compound & space group & case & method & remark & result & measured \\
\hline
Na2TlW2Mo2O12 & P-4m2 & - & DFT (r2SCAN) & - & width of the transparency window above the lowest plasmon 0.00 eV; photon-energy span of the hyperbolic band 0.00 eV; chroma in the L*a*b* color space 23; L* 41; a* 22; b* color value (+ yellow, − blue) 7 & - \\
ZnBe3Te4 & I212121 & (104) surface & DFT (r2SCAN) & - & ionization potential (IP) 5.50 eV & - \\
lithium thorium tungsten nitride (Li$_2$ThWN$_4$) & Pc & - & DFT (r2SCAN) & - & bulk modulus 70 GPa & - \\
Sc$_2$SiBSe & P6$_3$/mmc & (11$\bar{2}$2) surface & DFT (r2SCAN) & - & surface energy 1.29 J m-2 & - \\
MoTc2C2 & P63/mmc & - & DFT (r2SCAN) & - & shear modulus μ 226 GPa; Young's modulus 561 GPa & - \\
Pd$_6$O$_3$BrCl$_5$ & I$\bar{4}$m2 & - & DFT (r2SCAN) & - & bulk modulus 55 GPa & - \\
ordered LiZr$_{0.5}$Ti$_{0.5}$PtGa & R3m & - & DFT (r2SCAN) & - & calculated minimum direct band gap 1.53 eV; calculated fundamental gap including spin–orbit effects 1.46 eV & - \\
InAl3Bi4 & I-42m & - & DFT (r2SCAN) & - & atomic volume 33.7 Å³/atom & - \\
Cd2In4Bi & P-1 & - & DFT (r2SCAN) & - & calculated energy band gap 0.00 eV & - \\
ordered Hf$_{0.5}$Ti$_{2.5}$N$_2$ & C2/m & - & DFT (r2SCAN) & - & photon-energy span of the hyperbolic band 0.00 eV; chroma in the L*a*b* color space 4; L* 78; a* 1; b* color value (+ yellow, − blue) 4; smallest eigenvalue of the plasma frequency tensor 2.58 eV & - \\
sodium gallium arsenide (NaGaAs$_4$) & Pnma & - & hybrid DFT (HSE06) & - & calculated minimum direct band gap 0.84 eV & - \\
lutetium yttrium aluminum oxide (LuY$_3$Al$_2$O$_9$) & P2$_1$/c & temperature: 300 & Boltzmann equation in PET-MAD, on a structure that the potential relaxed and DFT didn't & - & mean lattice thermal conductivity κ$_L$ at 300 K (BTE, machine learning potential) 2.25 W/m-K; BTE-calculated κ$_{latt}$ in the direction of easiest heat flow at 300 K (ML interatomic potential) 2.77 W/m-K; lowest directional lattice thermal conductivity at 300 K from the Boltzmann transport equation with a machine-learning interatomic potential 1.91 W/m-K; κ$_L$ anisotropy (max/min) at 300 K from the phonon BTE with an ML potential 1.45; directionally averaged lattice thermal conductivity κ$_L$ of the isotopically pure crystal at 300 K from the phonon BTE with an ML potential 2.25 W/m-K; mean relative phonon linewidth at 300 K (BTE, machine-learning potential) 2.75 % & - \\
calcium iron oxide (Ca$_9$FeO$_{10}$) & C2/m & - & hybrid DFT (HSE06) & - & calculated energy band gap 3.28 eV & - \\
BiSc2GeO2 & P4/nmm & - & DFT (PBEsol) & - & enthalpy of formation -2.13 eV atom⁻¹ & - \\
Ca-Cu-Al compound CaCu$_2$Al & R$\bar{3}$m & - & DFT (r2SCAN) & - & enthalpy of formation -0.24 eV atom⁻¹ & - \\
MgCo(CO3)2 & R-3 & - & r2SCAN+U & the magnetic order is undecided & largest atomic magnetic moment 2.65 μ_B; volume magnetization μ$_{0M}$ 0.38 T; ferromagnetic stabilization energy relative to the lowest competing magnetic order 0.0 meV per magnetic atom & - \\
cesium scandium selenide (CsScSe$_2$) & R$\bar{3}$m & - & r2SCAN+rVV10 & - & shear modulus μ 27 GPa; Young's modulus 68 GPa & - \\
RbTiO(NO$_3$)$_3$ & P2$_1$ & - & r2SCAN+rVV10 & - & enthalpy of formation -1.16 eV atom⁻¹ & - \\
magnesium aluminum selenide (MgAl$_2$Se$_4$) & I$\bar{4}$ & bands: r2scan, direction: fastest, kelvin: 300, field: 100, length: 50 & Monte Carlo on r2SCAN's valleys & - & electron peak velocity v$_{peak}$ 1.16 10⁷ cm/s; E-field to attain 90% of max. electron velocity 120 kV/cm; (v$_{peak}$ − v$_d$(2E_peak))/v$_{peak}$ for electrons 18 %; electron drift velocity v$_d$ at E = 100 kV/cm 0.98 10⁷ cm/s; average electron energy at 100 kV/cm 0.079 eV; mean electron velocity over the first 50 nm of travel (E = 100 kV/cm) 0.94 10⁷ cm/s & - \\
tantalum osmium arsenide (TaOsAs) & Pnma & (210) surface & r2SCAN+rVV10 & - & workfunction 4.79 eV & - \\
ordered Ga$_{0.25}$Al$_{0.75}$P & P3m1 & - & hybrid DFT (HSE06) & - & net magnetization 0.00 μ_B/atom & - \\
2H-MoSe2 & P63/mmc & - & r2SCAN+D4 & - & enthalpy of formation -0.76 eV atom⁻¹ & formation enthalpy -234.2 kJ/mol, or -0.8091 eV/atom (powder, 298.15 K, fluorine-combustion calorimetry) \\
iron(III) niobate & Pmmn & - & r2SCAN+U & - & net magnetization 0.00 μ_B/atom & - \\
TeSe2 & P-3m1 & - & vdW-DF-cx & - & ρ$_{calc}$ 6.02 g/cm^3; E$_{compound}$ − E$_{competing}$ phases -16 meV atom⁻¹; N(E$_F$) 0.01 per eV per atom & - \\